Task: estimate the DFT (PBEsol) result for CoPt8 (I4/mmm, tetragonal).
Answer: density of states within about 0.2 eV of the Fermi level 1.383 states/eV per atom, spin polarisation near the Fermi level -33.01 %, shear modulus (Hill average) 95.50 GPa, Young's modulus (Hill average) 257.2 GPa, elastic constant C11 418.1 GPa and elastic constant C12 185.5 GPa

Q: What does DFT (PBEsol) give for ordered CsGaBr0.5Cl2.5 (P1, triclinic)?
A: The energy of formation is -1.53 eV/atom.

Task: estimate the r2SCAN meta-GGA result for Mn4Pd3Pt (I4/mmm, tetragonal) (-2.4% uniaxial strain along [100]).
Answer: lattice constant c 14.40 Å, density 10.35 g/cm³, mean distance to the nearest neighbour 2.685 Å, shortest distance from Mn to its first shell of neighbours 2.684 Å, longest distance from Mn to its first shell of neighbours 2.861 Å and mean transverse strain 0.818 %

Task: estimate the HSE06 hybrid DFT result for K2GaF5 (P4/mmm).
Answer: elastic constant C33 107.5 GPa, elastic constant C44 6.36 GPa, Poisson's ratio (Hill average) 0.301, longitudinal speed of sound in a polycrystal 3.768 km/s, transverse speed of sound in a polycrystal 2.011 km/s and elastic Debye temperature 257.4 K

Q: What does DFT (PBEsol) give for Fe2RhV (I4/mmm, tetragonal) (remark: doubtful)?
A: The bulk modulus is 193 GPa.

Q: What does OFR2 give for Cu3N (Pm-3m, cubic) (+3% uniaxial strain along [111], other dimensions held)?
A: The calculated smallest direct gap is 0.605 eV.
Experimentally, Cu3N (Pm-3m) has a smallest direct gap of 2.15 eV (film, deposited in pure N2 at 5.0 Pa, Tauc plot).

Task: estimate the PET-OMAD-S (machine-learned potential) result for CaMg2NP (P4/mmm, tetragonal).
Answer: elastic constant C44 55.93 GPa, Poisson's ratio (Hill average) 0.184, longitudinal speed of sound in a polycrystal 7.896 km/s, transverse speed of sound in a polycrystal 4.914 km/s and elastic Debye temperature 635.2 K

Task: estimate the DFT (PBEsol) result for BrCLaN2 (P2_1/m, monoclinic).
Answer: lowest optical phonon at the zone centre (negative if imaginary) 76.56 cm⁻¹, mean electronic relative permittivity 5.285 and long-wavelength refractive index (mean over directions) 2.299

Task: estimate the PBE0 result for BaSe3 (P4/mbm, tetragonal).
Answer: calculated band gap 2.30 eV
When BaSe3 (P-421m) is measured, the band gap is 1.6 eV (powder, optical absorption edge).

Q: What does PET-MAD-S 1.6 (machine-learned potential) give for TiMo3Si2 (Fmm2)?
A: The shear modulus (Hill average) is 116.4 GPa, the Young's modulus (Hill average) is 289.5 GPa, the highest zone-centre vibration of the computed cell is 448.2 cm⁻¹, the energy of mixing from Ti2Si and Mo2Si in the I4/mcm structure is -44.71 meV/atom, the Poisson's ratio (Hill average) is 0.244 and the longitudinal speed of sound in a polycrystal is 6.785 km/s.

Task: estimate the PET-OMat-S (machine-learned potential) result for Pd2AgGa (P4/mmm).
Answer: energy of formation -0.44 eV/atom

Task: estimate the optB88-vdW result for IrScZn2 (I4/mmm, tetragonal).
Answer: calculated band gap 0.00 eV

Task: estimate the DFT (PBEsol) result for Ba2O5Y2 (C2/m, monoclinic).
Answer: static permittivity 17.4

Task: estimate the HSE06 hybrid DFT result for La2PtGe (Amm2).
Answer: volume 26.5 Å³/atom

Task: estimate the DFT (PBEsol) result for ordered PbSe0.75S0.25 (Cm, monoclinic) (remark: doubtful).
Answer: mean electron mass 0.27 m_e

Q: What does HSE12+SOC give for ordered Hg0.4Zn0.6S0.4Te0.6 (Imm2, orthorhombic)?
A: The calculated band gap is 0.82 eV.

Q: What does r2SCAN meta-GGA give for AlCCo2Fe (P4/mmm, tetragonal) (-1% biaxial strain in the (100) plane)?
A: The lattice constant c is 3.687 Å, the density is 6.808 g/cm³, the mean distance to the nearest neighbour is 2.012 Å, the shortest distance from Co to its first shell of neighbours is 1.861 Å, the longest distance from Co to its first shell of neighbours is 1.890 Å and the strain normal to the (100) plane is 0.559 %.

Q: What does LDA+U give for Hf2NbO8Sn (Cmm2, orthorhombic)?
A: The density of states within about 0.4 eV of the Fermi level is 0.257 states/eV per atom.

Q: What does PBEsol+SOC give for SiTe8V4 (F-43m, cubic)?
A: The density of states within about 0.4 eV of the Fermi level is 0.550 states/eV per atom, the largest spin moment on one atom is 1.019 μB and the largest orbital moment on one atom, in size is 0.002 μB.

Q: What does PET-OMat-S (machine-learned potential) give for Ir3Rh (Pm-3m, cubic) (remark: without LO-TO splitting)?
A: The top optical phonon is 199 cm-1.

Task: estimate the r2SCAN meta-GGA result for Cd4LaY (F-43m, cubic) (on the lattice of Mg4LaY).
Answer: density of states within about 0.2 eV of the Fermi level 0.789 states/eV per atom, Drude plasma energy (mean over directions) 3.628 eV and resistivity times mean free path, ρλ (mean over directions) 16.28 10⁻¹⁶ Ω m²

Task: estimate the EAM (force field) result for FePdPtTa (I-4m2, tetragonal) (-2% biaxial strain in the (001) plane) (remark: doubtful: it relaxed to a cell whose proportions differ from the given one's by over 8%).
Answer: volume 14.5 Å³/atom

Q: What does SevenNet-l3i5 (machine-learned potential) give for GeHfTi (I4/mmm, tetragonal)?
A: The bulk modulus is 122 GPa.

Task: estimate the DFT (PBEsol) result for ordered CuAlSTe0.5Se0.5 (P1, triclinic) (remark: doubtful).
Answer: mean electronic relative permittivity 8.254 and long-wavelength refractive index (mean over directions) 2.873